Simulation summary

compound  space group  system  method  remark  result  expt.
monoclinic Ti$_5$NbC$_5$  Cm  -  DFT-r2SCAN  -  net magnetization 0.0 μB per atom  -
orthorhombic Tl$_2$PbO$_4$  Pnma  (001) face  DFT-r2SCAN  -  ionization energy 5.6 eV  -
orthorhombic Ba$_2$YGaTe$_5$  Cmc2$_1$  -  DFT-r2SCAN  -  theoretical minimum direct energy gap 0.78 eV  band gap = 1.08 eV (powder, diffuse reflectance)
monoclinic Cu$_2$CdSiSe$_2$S$_2$  C2  -  Boltzmann equation in r²SCAN  -  ratio of κ$_L$ in the most conductive direction to that in the least conductive at 300 K (Boltzmann transport, r²SCAN) 1.21; smallest principal value of the lattice thermal conductivity tensor at 300 K from the Boltzmann transport equation with r²SCAN 2.90 W/m·K; r2SCAN average phonon linewidth-to-frequency ratio at 300 K 3.4 %; BTE-calculated mean phonon thermal conductivity κ$_{ph}$ at 300 K using the r²SCAN functional 3.28 W/m·K  -
tetragonal MnNi$_4$  I4/m  -  r²SCAN, for the best-conducting or the mean polarisation  above a zero of ε1 at 10.43 eV that is too damped to count  energy of the lowest-lying plasmon mode for the most conducting or the mean polarization 11.54 eV  -
monoclinic Sr$_4$In$_3$  C2/c  -  DFT-r2SCAN  -  cell volume per atom 39 A^3/atom  -
rhombohedral Th$_2$C  R$\bar{3}$m  -  DFT-r2SCAN  -  ρ$_{calc}$ 10.57 g cm⁻³; cohesive energy 6.76 eV per atom  -
monoclinic SnGeS$_3$  P2$_1$/c  -  r²SCAN+rVV10  -  net magnetization 0.0 μB per atom  -
CsCl-type CoAl  -  (210) face  DFT-r2SCAN  -  surface energy σ 2.7 J/m²  -
monoclinic ordered Sr$_{0.25}$Ca$_{0.75}$SnO$_3$  Pm  -  DFT-HSE06  -  cell volume per atom 13 A^3/atom  -
triclinic AgFeV$_2$O$_7$  P$\bar{1}$  -  DFT-HSE06  -  theoretical bandgap 2.7 eV  -
orthorhombic MgB$_2$O$_4$  Pbcn  -  DFT-r2SCAN  -  formation energy per atom -2.7 eV per atom  -
monoclinic KTa$_2$Se$_4$  Pm  (10$\bar{1}$) face  r²SCAN+rVV10  -  surface energy σ 0.4 J/m²  -
cubic GdZnGa$_3$  Pm$\bar{3}$m  -  r²SCAN+rVV10  the magnetic order is undecided  net magnetization 0.5 μB per atom  -
rhombohedral La$_2$Pd$_3$Si  R$\bar{3}$m  (10$\bar{1}$4) face  DFT-r2SCAN  -  surface energy σ 1.0 J/m²  -
orthorhombic MgZn$_2$Se$_3$  Imm2  -  r²SCAN+rVV10  -  cell volume per atom 24 A^3/atom  -